Computed values

crystal & space group & system & method & remark & result & observed \\
\hline
monoclinic Bi$_3$SbTe$_6$ & #8 & ultrathin sheet, 2 monolayers & DFT-LDA & - & VBM depth below vacuum 5.13 eV & - \\
orthorhombic SrPb(010) & #63 & 12.2-Å-thick slab & DFT (PBEsol) & - & density of states N(E) averaged over approximately E$_F$ ± 0.2 eV 0.414 states/eV per atom & - \\
monoclinic CuAl$_3$(010) & #12 & 9.8-Å-thick slab & r2SCAN meta-GGA & - & surface energy γ 1.02 J m-2 & - \\
Cd2HgS3 & Cm & Cl substituting for S (next to 2 Cd and 2 Hg), 1 in 15 & DFT (PBE) & - & unit-cell edge length a 7.359 Å; b-axis length 12.66 Å; cell length c 4.239 Å; average nearest-neighbor distance at the 4-coordinate dopant site 2.905 Å; relative change in volume per atom 2.363 % & - \\
Al2NP & P3m1 & (11-20) surface, 3.5 Å film & RPBE+D3 & - & VBM depth below vacuum 5.62 eV & - \\
rhombohedral Sb$_2$Se$_2$Te & #160 & ε$_{biaxial}$ = +2%, strain plane (0001) & PBE+D3(BJ) & - & unit-cell edge length a 4.189 Å; cell length c 28.01 Å & unstrained Sb2Se2Te (R3m): a = 4.112, c = 29.495 Å (diffraction) \\
SiCO$_4$ & - & slab cut parallel to the (010) plane, thickness ≈ 8 Å, indices referred to the ordered cell, Te substituted for the outermost O & HSE06 hybrid DFT & - & calculated energy gap 2.57 eV & - \\
Ag3Sn & - & (100) film, about 7 Å thick, with Pd for the outermost Ag & DFT (PBEsol) & - & work function Φ 4.63 eV & - \\
beta-Mn-type Mo$_3$Al$_2$C & - & neutral vacancy on the aluminum sublattice, vs. pure elements, 24 atoms/cell & DFT-LDA & doubtful: it includes the strain energy of another functional's geometry & E$_{form}$ 1.10 eV & - \\
Sc2AlGaO6 & R3 & - & r2SCAN meta-GGA & doubtful: it includes the strain energy of another functional's geometry & ΔE$_f$ -3.25 eV atom⁻¹ & - \\
LaLuO3 & P3m1 & (11-20) surface, 7.5 Å film & DFT (PBE) & - & electron affinity 1.38 eV & - \\
Ti$_5$Al$_2$C$_3$ MAX phase & - & indium substitutional on aluminum, 25% In substitution & r2SCAN meta-GGA & - & density of states N(E) averaged over approximately E$_F$ ± 0.4 eV 0.304 states/eV per atom & - \\
magnesium oxide(001) & - & 8.3-Å-thick slab & DFT (PBEsol) & doubtful: it includes the strain energy of another functional's geometry & surface energy γ 0.95 J m-2 & surface energy 1.2 J/m² (rock-salt, (001) face) \\
tetragonal NaLiI$_6$O$_{16}$ & #81 & neutral vacancy on the oxygen sublattice (site 2 of 4), vs. pure elements, 24 atoms/cell & DFT (PBE) & - & E$_{form}$ 1.48 eV & - \\
orthorhombic MnFe$_2$Ni$_3$ & #47 & - & DFT (PBEsol) & - & ΔE$_f$ -0.01 eV atom⁻¹ & - \\
zinc blende aluminum phosphide(110) & - & 5.8-Å-thick slab & DFT-LDA & doubtful: it includes the strain energy of another functional's geometry & surface energy γ 1.17 J m-2 & - \\
CsI & Fm-3m & (001) surface, 15.3 Å film & DFT (PBEsol) & - & electron affinity 1.56 eV & CsI (Pm-3m): electron affinity 0.1 eV \\
tetragonal CaNiZnP$_2$(100) & #119 & 5.8-Å-thick slab & DFT (PBEsol) & - & density of states N(E) averaged over approximately E$_F$ ± 0.2 eV 0.448 states/eV per atom & - \\
Sb$_2$SeTe$_2$ & - & ultrathin sheet & DFT-LDA & - & unit-cell edge length a 4.132 Å; b-axis length 7.144 Å; vertical height h between the lowest and highest atoms 7.255 Å & - \\
SrCaPCl & P4/mmm & - & r2SCAN meta-GGA & - & ΔE$_f$ -1.83 eV atom⁻¹ & - \\
Co5O8 & F-43m & - & r2SCAN meta-GGA & doubtful & density of states N(E) averaged over approximately E$_F$ ± 0.4 eV 0.657 states/eV per atom; spin polarisation of the electronic states near the Fermi level 31.65 % & - \\
rhombohedral BiSbSe$_2$Te & #160 & - & PBE+D3(BJ) & - & average volume per atom 28.9 Å³/atom & - \\
monoclinic SnGe$_2$N$_4$ & #11 & - & RPBE & doubtful & hole effective mass m$_h$* harmonically averaged over directions 4.938 mₑ & - \\
palladium & - & - & DFT-LDA & - & direction-averaged ω$_p$ 7.398 eV; bulk resistivity × MFP, directional mean 4.126 10⁻¹⁶ Ω m² & plasma energy 6.5 eV (crystalline, Drude range up to 0.16 eV, damping 0.16 eV, optical) \\